{"compound": "YNiF6", "space_group": "P4_2/mcm", "method": "PBE+U", "unit-cell parameter a [angstrom]": 4.816, "cell parameter along the c axis [angstrom]": 8.445}
{"compound": "ordered K0.5Li0.5TaO3", "space_group": "R3", "system": "at p = 6 GPa", "method": "DFT-PBE", "unit-cell parameter a [angstrom]": 5.463, "cell parameter along the c axis [angstrom]": 13.81, "mass density [g cm⁻³]": 7.032, "avg. NN distance r_NN [angstrom]": 2.011, "distance from oxygen to the closest atom in its first coordination shell [angstrom]": 1.922, "(V − V_0)/V_0 [%]": -7.116}
{"compound": "Hf4In2BO", "space_group": "P-3m1", "method": "PET-OMat-S (machine-learned potential)", "elastic modulus C44 [GPa]": 60.04}
{"compound": "Sr2CdTeO6", "space_group": "C2/m", "method": "DFT-PBEsol", "volume [Å³ per atom]": 13.8}
{"compound": "Ti2NbAl5", "space_group": "Pmm2", "system": "-2% biaxial strain in the (100) plane", "method": "PET-OMat-S (machine-learned potential)", "energy relative to the unstrained structure [meV atom⁻¹]": 7.505, "mean in-plane normal stress in the tension-positive convention [GPa]": -3.775}
{"compound": "BeZn3Te4", "space_group": "P3m1", "method": "SevenNet-0 (machine-learned potential)", "formation energy from the elements [eV atom⁻¹]": -0.44}
{"compound": "Sr3NbRu2O9", "space_group": "Cmmm", "system": "(001) in-plane biaxial strain of +2%", "method": "DFT-PBE", "total magnetic moment per atom [μ_B/atom]": 0.16}
{"compound": "Cs2KYCl6", "space_group": "Fm-3m", "method": "GLLB-SC", "CBM effective mass [m_e]": 1.26}
{"compound": "LaYPt4Si4", "space_group": "P4mm", "method": "DFT-r2SCAN", "density of states at the Fermi level [states/eV per atom]": 0.468}
{"compound": "Sr2HfPbO6", "space_group": "I4/m", "method": "MACE-MPA-0 (machine-learned potential)", "formation energy from the elements [eV atom⁻¹]": -2.70}
{"compound": "ordered Cd0.5Hg0.5Se", "space_group": "P-4m2", "method": "HSEsol", "calculated energy gap [eV]": 0.56}
{"compound": "CPb3", "space_group": "Pm", "system": "-2.4% [100] uniaxial strain", "method": "DFT-PBEsol", "density of states within about 0.4 eV of the Fermi energy [states/eV per atom]": 0.381, "energy relative to the unstrained structure [meV atom⁻¹]": 1.083, "uniaxial stress (tension positive) [GPa]": -0.463}
{"compound": "Ni3AgN", "space_group": "Pm-3m", "method": "DFT-PBEsol", "mass density [g cm⁻³]": 9.241, "avg. NN distance r_NN [angstrom]": 2.041, "unit-cell parameter a [angstrom]": 3.769, "average distance from the Ni site to its 2 nearest neighbors [angstrom]": 1.885}
{"compound": "SrFeO2", "space_group": "P4/mmm", "system": "(001) in-plane biaxial strain of +1.6%", "method": "DFT-PBE", "density of states within about 0.2 eV of the Fermi energy [states/eV per atom]": 0.485, "average electron speed at the Fermi level [10⁵ m/s]": 3.321, "near-E_F spin polarization [%]": -67.57, "highest spin moment of any atom [μB]": 2.835, "measured": "SrFeO2 (P4/mmm): ordered moment 3.6 μB (for Fe, at 10 K, by neutron diffraction, on a powder)"}
{"compound": "ordered Cd0.2Zn0.8S0.8Te0.2", "space_group": "R3m", "system": "(0001) in-plane biaxial strain of -2%", "method": "DFT-PBE", "volume [Å³ per atom]": 22.5}
{"compound": "ThC12", "space_group": "Fm-3m", "system": "at the lattice parameters of ThB12", "method": "AM05", "density of states within about 0.4 eV of the Fermi energy [states/eV per atom]": 0.319}
{"compound": "Hf2Zr2NbN5", "space_group": "I4/mmm", "method": "DFT-PBE", "unit-cell parameter a [angstrom]": 3.202, "cell parameter along the c axis [angstrom]": 22.79, "mass density [g cm⁻³]": 9.982, "avg. NN distance r_NN [angstrom]": 2.245, "distance from niobium to the closest atom in its first coordination shell [angstrom]": 2.264, "longest Nb bond length in the first coordination shell [angstrom]": 2.275}
{"compound": "SnGe2N4", "space_group": "P2_1/m", "method": "DFT-r2SCAN", "unit-cell parameter a [angstrom]": 8.271, "cell parameter along the b axis [angstrom]": 3.191, "cell parameter along the c axis [angstrom]": 8.345, "mass density [g cm⁻³]": 5.522, "avg. NN distance r_NN [angstrom]": 1.864, "angle β between the conventional lattice vectors a and c [°]": 119.1}
{"compound": "ordered K0.5Rb0.5BiF4", "space_group": "P2/m", "method": "DFT-PBEsol", "ε(0)": 36.4}
{"compound": "Ga6N5P", "space_group": "P3m1", "system": "(0001) in-plane biaxial strain of +1%", "method": "GFN1-xTB (tight binding)", "volume [Å³ per atom]": 14.9}
{"compound": "YSc2InN4", "space_group": "I4/mmm", "method": "DFT-PBEsol", "configurational energy (I-4m2 ordering taken as zero) [meV atom⁻¹]": 21.14}
{"compound": "Y3Pd4", "space_group": "R-3", "method": "MEAM (force field)", "volume [Å³ per atom]": 20.3}
{"compound": "ordered GaAs0.25Sb0.75", "space_group": "R3m", "system": "(0001) in-plane biaxial strain of +1.5%", "method": "DFT-PBEsol", "volume [Å³ per atom]": 27.7}
{"compound": "ordered MoSSe0.25Te0.75", "space_group": "Pm", "system": "+1% biaxial strain in (001), no Poisson relaxation", "method": "r2SCAN+D3(BJ)", "avg. NN distance r_NN [angstrom]": 2.492, "distance from selenium to the closest atom in its first coordination shell [angstrom]": 2.547, "longest Se bond length in the first coordination shell [angstrom]": 2.553}
{"compound": "Bi3SbSe6", "system": "isolated sheet, in-plane uniaxial ε = +2%, ⊥ shortest lattice translation, other dimensions kept constant", "method": "MACE-MPA-0+D3(BJ) (machine-learned potential)", "energy relative to the unstrained structure [meV atom⁻¹]": 1.879, "uniaxial stress as force per unit width (positive for tension) [N/m]": 1.015}
{"compound": "ordered Ta0.4Nb0.6N", "space_group": "P-6m2", "system": "(0001) in-plane biaxial strain of -2.4%", "method": "SevenNet-l3i5 (machine-learned potential)", "volume [Å³ per atom]": 10.6}
{"compound": "ordered Ta0.5Nb0.5MoP2", "space_group": "Imm2", "system": "(100) in-plane biaxial strain of -1.6%", "method": "DFT-PBE", "volume [Å³ per atom]": 15.0}
{"compound": "AgInOTe", "space_group": "P3m1", "method": "PBE+D3(BJ)", "remark": "doubtful: it includes the strain energy of another functional's geometry", "formation energy from the elements [eV atom⁻¹]": -0.36}
{"compound": "CdFeBr4", "system": "isolated sheet", "method": "DFT-PBEsol", "density of states at the Fermi level [states/eV per atom]": 0.775, "near-E_F spin polarization [%]": -100, "highest spin moment of any atom [μB]": 3.447}
{"compound": "Ti8Al4CN3", "space_group": "P-3m1", "system": "+1.5% biaxial strain in the (10-10) plane", "method": "PET-OMat-S (machine-learned potential)", "volume [Å³ per atom]": 13.8}
{"compound": "Mn4HgPb", "space_group": "P-6m2", "system": "+2.4% biaxial strain in (10-10), no Poisson relaxation", "method": "DFT-PBEsol", "density of states within about 0.2 eV of the Fermi energy [states/eV per atom]": 0.907, "near-E_F spin polarization [%]": 14.14, "highest spin moment of any atom [μB]": 3.538, "mean in-plane normal stress in the tension-positive convention [GPa]": 4.185}
{"compound": "Hf5NiSn3", "space_group": "P6_3/mcm", "method": "DFT-PBE", "unit-cell parameter a [angstrom]": 8.576, "cell parameter along the c axis [angstrom]": 5.803}